Calculated properties

Calculations on C5H13N3O3 (P-1) (-1% biaxial strain in the (001) plane) with r2SCAN+rVV10 (remark: doubtful) yield a direction-averaged hole mass m_h (harmonic mean) of 8.150 m₀. Calculations on NbVS2Se2 (P-3m1) (no spin) with r2SCAN+rVV10 yield a density of states within about 0.4 eV of the Fermi energy of 0.581 states/eV per atom. Calculations on cubic antiperovskite Ca3SnO (-0.75% biaxial strain in the (110) plane) with DFT-PBEsol yield an average volume per atom of 22 Å³/atom. In the lab, unstrained Ca3SnO (Pm-3m) shows a volume of 22.59 Å³/atom (diffraction). With DFT-HSE06, we obtain for orthorhombic Mn3Ir13 (#38) (remark: not the ground state) a density of states within about 0.4 eV of the Fermi energy of 0.622 states/eV per atom, a spin polarization near the Fermi level of 16.70 % and a maximum local spin moment of 4.138 μB. Calculations on 1T-TiS2 (#164) with HSE06+D3(BJ) yield a calculated smallest direct gap of 1.155 eV. Calculations on Ge3Si (P21/m) with LDA+SOC yield a calculated energy band gap of 0.0 eV. With DFT-r2SCAN, we obtain for trigonal ordered Sn0.5Ge0.125Si0.375 (#156) (at 2 GPa) a change in cell volume of -3.370 %. Calculations on Ba3OS2 (P-3m1) (P3m1 order with 33% unlike pairs) with DFT-HSE06 yield a cell length a of 4.302 angstrom, a c-axis lattice parameter of 10.66 angstrom, a mass density of 4.781 g/cm³ and an average nearest-neighbor distance ⟨d_NN⟩ of 3.017 angstrom. With DFT-PBEsol, we obtain for cubic Li3GaN2 (#206) (-2% biaxial strain in the (110) plane) (remark: without LO-TO splitting) a highest Γ-point phonon frequency of 769 cm⁻¹. Calculations on cubic Al (#205) with DFT-PBEsol (remark: doubtful) yield a density of states within about 0.2 eV of the Fermi energy of 0.413 states/eV per atom. With DFT-PBEsol, we obtain for Zr2CoAs2 (P63/mmc) an average volume per atom of 17 Å³/atom. With vdW-DF2, we obtain for trigonal ordered In0.5Ga0.5As (#156) (on the lattice of InGaSb2) (remark: without LO-TO splitting) a highest Γ-point phonon frequency of 147 cm⁻¹. Calculations on orthorhombic Pd4AuCuSn2 (#47) (-3% biaxial strain in the (001) plane) with DFT-PBEsol yield a density of states within about 0.2 eV of the Fermi energy of 0.523 states/eV per atom, an E(ε) − E(0) of 17.03 meV per atom and an avg. in-plane stress (+ = tension) of -6.299 GPa. With PET-OMAD-S (machine-learned potential), we obtain for cubic Ti4Rh4Bi3As (#215) an aggregate compressional wave velocity V_P of 4.601 km/s, a v_t (polycrystal) of 2.269 km/s and a Debye temperature derived from elastic moduli of 284.7 K. With DFT-r2SCAN, we obtain for monoclinic CoCuNi4Al8 (#10) a mass density of 5.220 g/cm³, an average nearest-neighbor distance ⟨d_NN⟩ of 2.418 angstrom, a cell length a of 6.871 angstrom, a b of 4.034 angstrom, a c-axis lattice parameter of 6.984 angstrom and an interaxial angle β in the conventional cell of 109.7 degrees. Calculations on hcp Cu (+4.5% biaxial strain in the (0001) plane) with DFT-r2SCAN yield a density of states within about 0.2 eV of the Fermi energy of 0.302 states/eV per atom, an average electron speed at the Fermi level of 10.11 10⁵ m/s, an E(ε) − E(0) of 36.51 meV per atom and an avg. in-plane stress (+ = tension) of 10.41 GPa.